Ni6PdIr2Fe3 (Pmm2), +2.4% (001) biaxial strain by PBEsol => longest Ni–neighbour distance in the first coordination sphere 2.626 angstrom, εzz (z normal to the (001) plane) -2.757 %
OsFe2B3 (R32) by PBEsol => average volume per atom 9 Å^3/atom
PbCdSe2 (P3m1) by LDA => electron effective mass m* 0.32 mₑ
ordered Zn0.2Hg0.8Se0.4Te0.6 (I-4m2) by SG4 => elastic stiffness constant C44 20.73 GPa, Poisson's ratio νH in the Hill approximation 0.356, longitudinal sound speed in the polycrystalline material 2.958 km s⁻¹, transverse acoustic velocity vT in polycrystalline form 1.399 km s⁻¹, Debye temperature from elastic constants 149.3 K
VGeO4 (Cmmm) by HSE06 (remark: doubtful) => computed bandgap energy 0.4 eV
VTiRb4F10 (C2/m) by HSE06 => maximum spin magnetic moment on a single atom 1.882 μB
Ag3SO4F (P-43m) by r²SCAN => computed bandgap energy 1.2 eV
CdPb5SeTe5 (P3m1) by HSE06 => computed smallest valence-to-conduction band gap at the same k-point 1.211 eV, harmonic mean of the directional hole effective masses 0.214 mₑ
C5H4N2O2 (P21/m), 3 GPa by HSE06+D3(BJ) => average volume per atom 9 Å^3/atom [experimental value: C5H4N2O2 (P21/m) at ambient pressure: volume 10.17 Å³/atom (293 K, diffraction)]
Zn3PbHg2S6 (P1) by MACE-MPA-0 (machine-learned potential) (remark: without LO-TO splitting) => highest-frequency Γ mode without LO–TO splitting 290 cm^-1
ordered ScCuGe0.5Si0.5Sb (P-4m2) by PBEsol => computed bandgap energy 0.0 eV
Ti6Cr7 (R-3m) by r²SCAN => average DOS within approximately ±0.4 eV of the Fermi level 0.957 states/eV per atom
FeKO3 (Pm-3m) by HSE06 (remark: doubtful) => elastic stiffness constant C12 63.20 GPa
Zn2Mn3Y3N2 (R-3m) by PBEsol => formation energy -0.4 eV per atom
NbMo3S2Se6 (P3m1) by HLE17 => average DOS within approximately ±0.4 eV of the Fermi level 0.234 states/eV per atom
NiCoSi4 (Pmmn), +3% (100) biaxial strain by LAK => average DOS within approximately ±0.4 eV of the Fermi level 0.193 states/eV per atom